Calculations on NbV5 [Cmmm] (-1% biaxial strain in the (001) plane) with DFT (r2SCAN) yield an a of 4.251 Å, a unit-cell parameter b of 12.86 Å, a lattice constant c of 3.067 Å, a crystallographic density D_x of 6.886 g/cm³, a mean nearest-neighbour (NN) spacing of 2.545 Å and a shortest bond length from Nb to its first coordination sphere of 2.621 Å.
Calculations on KRbCd2Ir2Cl12 [C2] with DFT (r2SCAN) yield an a of 15.52 Å, a unit-cell parameter b of 11.32 Å, a lattice constant c of 6.538 Å, a crystallographic density D_x of 3.692 g/cm³, a mean nearest-neighbour (NN) spacing of 2.482 Å and an interaxial angle β in the conventional cell of 114.8 °.
With DFT (r2SCAN), we obtain for Fe2CoPt2Ni3 [Pmmm] (at 8 GPa) an a of 3.598 Å, a unit-cell parameter b of 3.659 Å, a lattice constant c of 7.218 Å, a crystallographic density D_x of 12.88 g/cm³, a mean nearest-neighbour (NN) spacing of 2.545 Å and a shortest bond length from Co to its first coordination sphere of 2.542 Å.
With r2SCAN+D3(BJ), we obtain for C6H4N2Se [P2_1/c, no. 14] (at a pressure of 1.5 GPa) an a of 7.462 Å, a unit-cell parameter b of 7.313 Å, a lattice constant c of 10.86 Å, a crystallographic density D_x of 2.165 g/cm³, a mean nearest-neighbour (NN) spacing of 1.195 Å and a shortest bond length from C to its first coordination sphere of 1.080 Å.
With DFT (r2SCAN), we obtain for Zr2WSi2 [P4/mbm] an a of 6.698 Å, a lattice constant c of 3.795 Å, a crystallographic density D_x of 8.240 g/cm³ and a mean nearest-neighbour (NN) spacing of 2.562 Å.
Calculations on AgCuF6 [R-3] with DFT (r2SCAN) yield an a of 5.249 Å, a crystallographic density D_x of 4.390 g/cm³ and a mean nearest-neighbour (NN) spacing of 1.896 Å.
Calculations on Pd2ZrBaSb2 [P-3m1, no. 164] with DFT (r2SCAN) yield an a of 4.580 Å, a lattice constant c of 8.239 Å, a crystallographic density D_x of 7.597 g/cm³, a mean nearest-neighbour (NN) spacing of 2.883 Å, a shortest bond length from Sb to its first coordination sphere of 2.727 Å and a first-shell Sb bond distance (max.) of 3.510 Å.
With DFT-PBEsol, we obtain for SiC [P3m1, no. 156] ((11-20) in-plane biaxial strain of +1%) an a of 3.099 Å, a lattice constant c of 12.72 Å, a crystallographic density D_x of 3.167 g/cm³, a mean nearest-neighbour (NN) spacing of 1.891 Å, a shortest bond length from Si to its first coordination sphere of 1.890 Å and a first-shell Si bond distance (max.) of 1.909 Å. In the lab, unstrained SiC (hexagonal, P63mc) shows a density of 3.2 g/cm³ (300 K).
With DFT (r2SCAN), we obtain for HgCdSTe [P3m1, no. 156] an a of 4.404 Å, a lattice constant c of 7.234 Å, a crystallographic density D_x of 6.459 g/cm³, a mean nearest-neighbour (NN) spacing of 2.639 Å, a shortest bond length from Hg to its first coordination sphere of 2.571 Å and a first-shell Hg bond distance (max.) of 2.788 Å.
Calculations on MnNiP [P4/nmm] with DFT-PBEsol yield an a of 3.371 Å, a lattice constant c of 5.810 Å, a crystallographic density D_x of 7.275 g/cm³ and a mean nearest-neighbour (NN) spacing of 2.212 Å.
Calculations on Co3Ru2Si10 [R-3m, no. 166] (at a pressure of 7.5 GPa) with DFT (r2SCAN) yield an a of 3.715 Å, a lattice constant c of 48.77 Å, a crystallographic density D_x of 5.639 g/cm³, a mean nearest-neighbour (NN) spacing of 2.298 Å, a shortest bond length from Co to its first coordination sphere of 2.220 Å and a first-shell Co bond distance (max.) of 2.291 Å.
Calculations on Pt5Os4 [I4/mmm, no. 139] with DFT (r2SCAN) yield an a of 8.293 Å, a lattice constant c of 3.859 Å, a crystallographic density D_x of 21.73 g/cm³ and a mean nearest-neighbour (NN) spacing of 2.631 Å.
Calculations on cubic ReK2Cl6 with hybrid DFT (HSE06) (remark: not the ground state) yield an a of 9.990 Å, a crystallographic density D_x of 3.179 g/cm³, a mean nearest-neighbour (NN) spacing of 2.617 Å, a shortest bond length from K to its first coordination sphere of 3.535 Å and a first-shell K bond distance (max.) of 3.535 Å. When it is measured, a = 9.88 Å (K2PtCl6 type (J1_1)) and the density is 3.34 g/cm³ (298 K).
With DFT (r2SCAN), we obtain for Al2GeS [I-42d, no. 122] (at a pressure of 4 GPa) an a of 5.460 Å, a lattice constant c of 11.12 Å, a crystallographic density D_x of 3.179 g/cm³ and a mean nearest-neighbour (NN) spacing of 2.378 Å.
With r2SCAN+rVV10, we obtain for Mg2Ge2Se3Te3 [Cm, no. 8] ((001) in-plane biaxial strain of -1%) an a of 16.98 Å, a unit-cell parameter b of 4.030 Å, a lattice constant c of 7.819 Å, a crystallographic density D_x of 5.064 g/cm³, a mean nearest-neighbour (NN) spacing of 2.629 Å and a shortest bond length from Se to its first coordination sphere of 2.535 Å.
Calculations on Sr3TiAl2O9 [P-3m1] (+1% uniaxial strain along [0001]) with DFT (r2SCAN) yield an a of 5.410 Å, a lattice constant c of 6.718 Å, a crystallographic density D_x of 4.960 g/cm³, a mean nearest-neighbour (NN) spacing of 2.068 Å, a shortest bond length from Sr to its first coordination sphere of 2.705 Å and a first-shell Sr bond distance (max.) of 2.751 Å.
Calculations on Ti2ZrBa3O9 [Pmm2, no. 25] ((010) in-plane biaxial strain of +1%) with DFT (r2SCAN) yield an a of 4.118 Å, a unit-cell parameter b of 12.02 Å, a lattice constant c of 4.200 Å, a crystallographic density D_x of 5.931 g/cm³, a mean nearest-neighbour (NN) spacing of 2.127 Å and a shortest bond length from O to its first coordination sphere of 1.820 Å.
Calculations on Ir4Fe11Mn [Pm-3m, no. 221] with DFT (r2SCAN) yield an a of 5.903 Å, a crystallographic density D_x of 11.61 g/cm³, a mean nearest-neighbour (NN) spacing of 2.543 Å, a shortest bond length from Ir to its first coordination sphere of 2.529 Å and a first-shell Ir bond distance (max.) of 2.565 Å.
With r2SCAN+D3(BJ), we obtain for GaIn2Te2S [P4mm, no. 99] (at a pressure of 3 GPa) an a of 3.615 Å, a lattice constant c of 12.08 Å, a crystallographic density D_x of 6.173 g/cm³, a mean nearest-neighbour (NN) spacing of 2.804 Å, a shortest bond length from Te to its first coordination sphere of 2.783 Å and a first-shell Te bond distance (max.) of 3.053 Å.
Calculations on Kr [P6_3/mmc, no. 194] with HSE06+D3 yield an a of 4.289 Å, a crystallographic density D_x of 2.497 g/cm³, a mean nearest-neighbour (NN) spacing of 4.286 Å and a minimum nearest-neighbour distance for Kr of 4.286 Å. In the lab, Kr (P63/mmc) shows a = 4 Å (film, 26 K). In the lab, Kr (solid, Fm-3m) shows a density of 2.82 g/cm³ (110 K).
Calculations on PtIrGe2Si2 [R-3m, no. 166] with DFT (r2SCAN) yield an a of 4.114 Å, a lattice constant c of 20.38 Å, a crystallographic density D_x of 9.814 g/cm³, a mean nearest-neighbour (NN) spacing of 2.520 Å, a shortest bond length from Ge to its first coordination sphere of 2.523 Å and a first-shell Ge bond distance (max.) of 2.548 Å.
Calculations on Fe4Si3Ge5 [C2] with DFT-PBEsol yield an a of 9.864 Å, a unit-cell parameter b of 8.105 Å, a lattice constant c of 5.715 Å, a crystallographic density D_x of 5.980 g/cm³, a mean nearest-neighbour (NN) spacing of 2.249 Å and an interaxial angle β in the conventional cell of 125.4 °.
With hybrid DFT (HSE06), we obtain for NiAs-type BaO ((11-20) in-plane biaxial strain of -0.8%) an a of 3.765 Å, a lattice constant c of 6.541 Å, a crystallographic density D_x of 6.295 g/cm³, a mean nearest-neighbour (NN) spacing of 2.712 Å, a shortest bond length from Ba to its first coordination sphere of 2.712 Å and a first-shell Ba bond distance (max.) of 2.734 Å. Measurements on unstrained BaO (rock salt, Fm-3m) find a density of 5.992 g/cm³ (298 K, X-ray density).
With DFT-PBEsol, we obtain for Sr2ScPt4Ga3 [P-4m2] an a of 4.193 Å, a lattice constant c of 11.24 Å, a crystallographic density D_x of 10.16 g/cm³ and a mean nearest-neighbour (NN) spacing of 2.703 Å.
With HSE06+D3, we obtain for Ge2H4O2SSe [Pc, no. 7] an a of 5.581 Å, a unit-cell parameter b of 6.393 Å, a lattice constant c of 8.854 Å, a crystallographic density D_x of 3.243 g/cm³, a mean nearest-neighbour (NN) spacing of 1.609 Å and an interaxial angle β in the conventional cell of 108.6 °.
Calculations on In4Ti7 [R-3m, no. 166] (+0.5% strain applied along the [0001] axis) with DFT-PBEsol yield an a of 5.637 Å, a lattice constant c of 22.36 Å, a crystallographic density D_x of 6.432 g/cm³, a mean nearest-neighbour (NN) spacing of 2.784 Å, a shortest bond length from Ti to its first coordination sphere of 2.684 Å and a first-shell Ti bond distance (max.) of 3.039 Å.
With DFT-PBEsol, we obtain for L12 Co3Ti [Pm-3m, no. 221] (remark: doubtful) an a of 3.553 Å and a mean nearest-neighbour (NN) spacing of 2.513 Å. When it is measured, a = 3.614 Å (diffraction).
With DFT (r2SCAN), we obtain for Ir3Ca2As4 [P4mm, no. 99] (+1.5% strain applied along the [001] axis) an a of 4.138 Å, a lattice constant c of 10.10 Å, a crystallographic density D_x of 9.184 g/cm³, a mean nearest-neighbour (NN) spacing of 2.597 Å, a shortest bond length from As to its first coordination sphere of 2.391 Å and a first-shell As bond distance (max.) of 2.530 Å.
Calculations on NiPt6Fe [P4/mmm, no. 123] with DFT-PBEsol yield an a of 5.432 Å, a lattice constant c of 7.663 Å, a crystallographic density D_x of 18.88 g/cm³, a mean nearest-neighbour (NN) spacing of 2.712 Å, a shortest bond length from Fe to its first coordination sphere of 2.711 Å and a first-shell Fe bond distance (max.) of 2.716 Å.
Calculations on Pb2NiSr [Cmcm, no. 63] (at a pressure of 4.5 GPa) with DFT (r2SCAN) yield an a of 4.627 Å, a unit-cell parameter b of 18.43 Å, a lattice constant c of 4.657 Å, a crystallographic density D_x of 9.376 g/cm³, a mean nearest-neighbour (NN) spacing of 2.764 Å and a shortest bond length from Sr to its first coordination sphere of 3.462 Å.
With DFT (r2SCAN), we obtain for Al16RhCuRu6 [C2/m, no. 12] ((001) in-plane biaxial strain of +2%) an a of 10.10 Å, a unit-cell parameter b of 8.577 Å, a lattice constant c of 8.819 Å, a crystallographic density D_x of 5.925 g/cm³, a mean nearest-neighbour (NN) spacing of 2.578 Å and a shortest bond length from Cu to its first coordination sphere of 2.573 Å.
With DFT (r2SCAN), we obtain for RhIr3La2Ge4 [P-4m2, no. 115] (at a pressure of 5 GPa) an a of 4.253 Å, a lattice constant c of 10.04 Å, a crystallographic density D_x of 11.41 g/cm³, a mean nearest-neighbour (NN) spacing of 2.617 Å, a shortest bond length from Ir to its first coordination sphere of 2.442 Å and a first-shell Ir bond distance (max.) of 2.488 Å.